First-principles data

Crystal; Space group; Case; measured; Method; Remark; Result
hexagonal CaPt3Al2; P6/mmm, No. 191; -; -; r2SCAN; -; volume 18 Å³ per atom
tetragonal HfRhAu2; P4/mmm, No. 123; -; -; PBEsol; -; theoretical band gap 0.0 eV
tetragonal Al4NPAs2; P-4m2, No. 115; -; -; PBEsol; -; "hole mass (harmonic mean over directions) 0.290 m_e; shear modulus (Hill average) 47.28 GPa; Young's modulus (Hill average) 121.2 GPa; elastic constant C11 171.9 GPa; elastic constant C12 51.73 GPa"
orthorhombic ordered Ti0.5Zr1.5Ga; Fmm2, No. 42; -; -; MACE-MPA-0 (machine-learned potential); -; lowest optical phonon at the zone centre (negative if imaginary) 60.43 cm⁻¹
trigonal Ga2AlN2P; P3m1, No. 156; under biaxial strain of +1% in the (11-20) plane; -; HSE06; -; density of states within about 0.2 eV of the Fermi level 0.044 states/eV per atom
trigonal TlSiS3; P-31m, No. 162; -; -; SOGGA; -; mean electron mass 0.18 electron masses
4H hexagonal elemental silver; -; +2.4% strain applied along the [11-20] axis; "unstrained Ag (Fm-3m): density 10.5 g/cm³ (pure); unstrained Ag (P63/mmc): a = 2.886, c = 10 Å (diffraction)"; r2SCAN; -; "lattice constant a 2.905 Å; lattice constant c 9.387 Å; density 10.27 g/cm³; mean distance to the nearest neighbour 2.889 Å; shortest distance from Ag to its first shell of neighbours 2.889 Å; longest distance from Ag to its first shell of neighbours 2.980 Å"
Hf2TiS2Se4; P3m1; -1.5% biaxial strain in the (0001) plane; -; HSE06+D3(BJ); doubtful; theoretical smallest direct gap 0.803 eV
hexagonal Zr6PtSb2; P-62m, No. 189; -; -; LDA; -; density of states within about 0.4 eV of the Fermi level 0.774 states/eV per atom
monoclinic strontium dicarbide (SrC2); C2/m, No. 12; -; SrC2 (I4/mmm): highest zone-centre phonon 1847 cm⁻¹ (powder, Raman); HSE06; without LO-TO splitting; top optical phonon 1953 cm⁻¹
Na2SnAs2; P-3m1; -; -; PET-OMat-S (machine-learned potential); -; energy of formation -0.1 eV per atom
orthorhombic gallium(II) sulfide (GaS); Pnnm, No. 58; -; -; r2SCAN; -; longest distance from S to its first shell of neighbours 2.335 Å
orthorhombic SrHN; Cmcm, No. 63; -; -; EV93; -; hole mass (harmonic mean over directions) 0.672 m_e
alpha-PbBiVO5; -; -1% strain applied along the [001] axis; -; PBEsol; -; theoretical smallest direct gap 2.771 eV
tetragonal Lu2AuO2; I4/mmm, No. 139; -; -; MACE-MPA-0 (machine-learned potential); doubtful: it relaxed to a cell whose proportions differ from the given one's by over 8%; lowest optical phonon at the zone centre (negative if imaginary) 32.77 cm⁻¹
tetragonal CaNi3B; P4mm, No. 99; -; -; LDA (VWN); -; density of states within about 0.2 eV of the Fermi level 0.495 states/eV per atom
BaZrAsPO8; Cm; -; -; EV93; -; "mean electronic relative permittivity 3.071; long-wavelength refractive index (mean over directions) 1.752"
rhombohedral cesium tribromide (CsBr3); R-3m, No. 166; -; -; LDA; -; volume 33 Å³ per atom
rocksaline MgMoN2; -; under biaxial strain of +1% in the (0001) plane; unstrained MgMoN2 (P63/mmc): volume 9.68 Å³/atom (298 K, diffraction); PBEsol; -; volume 10 Å³ per atom
tetragonal ordered MgSe0.25Te0.75; I-42m, No. 121; under biaxial strain of +0.8% in the (001) plane; -; r2SCAN; -; strain normal to the (001) plane -1.089 %
orthorhombic ordered Cs0.5Rb0.5Li2Sb; Pmm2, No. 25; -; -; SevenNet-l3i5+D3(BJ) (machine-learned potential); doubtful: it relaxed to a cell whose proportions differ from the given one's by over 8%; "shear modulus (Hill average) 10.60 GPa; Young's modulus (Hill average) 26.93 GPa; Poisson's ratio (Hill average) 0.271; longitudinal speed of sound in a polycrystal 3.099 km/s; transverse speed of sound in a polycrystal 1.738 km/s; elastic Debye temperature 187.5 K"
monoclinic yttrium pyrogermanate (Y2Ge2O7); C2/m, No. 12; under biaxial strain of +2% in the (001) plane; -; DD-RSH-CAM; -; theoretical smallest direct gap 7.761 eV
monoclinic Ag2Au2SnPbO4; C2, No. 5; -; -; HSE06; -; theoretical band gap 1.6 eV
Ca3Hg2P4; C2/m; on the lattice of Ca3Zn2P4; -; PBEsol; "doubtful: differences from other cells or methods may come from unequal k-meshes, smearings or other settings; without LO-TO splitting"; top optical phonon 413 cm⁻¹
Zr3SeS5; R3; -; -; optPBE-vdW; -; energy of formation -1.7 eV per atom
tetragonal FrGaO2; I-42d, No. 122; -; -; r2SCAN0; -; volume 18 Å³ per atom
Nb5Pb; Cmmm; -; -; BEEF-vdW; -; density of states within about 0.2 eV of the Fermi level 0.872 states/eV per atom
NiAgSn8; C222; -; -; HISS; -; theoretical band gap 0.0 eV
CaAg2SiS4; I222; -; -; PBEsol; -; bulk modulus 54 GPa
rhombohedral YInH6; R-3m, No. 166; -; -; rSCAN; doubtful: it includes the strain energy of another functional's geometry; energy of formation 0.1 eV per atom
trigonal ordered Mg0.5Zn0.5O; P-3m1, No. 164; P = 5 GPa; Mg0.5Zn0.5O (alloy): band gap 4.5 eV (film, metastable solid solution); HSE06; -; theoretical band gap 3.9 eV
monoclinic ordered In0.5Ga0.5Sb0.5P0.5; Cm, No. 8; -; -; r2SCAN; -; volume 27 Å³ per atom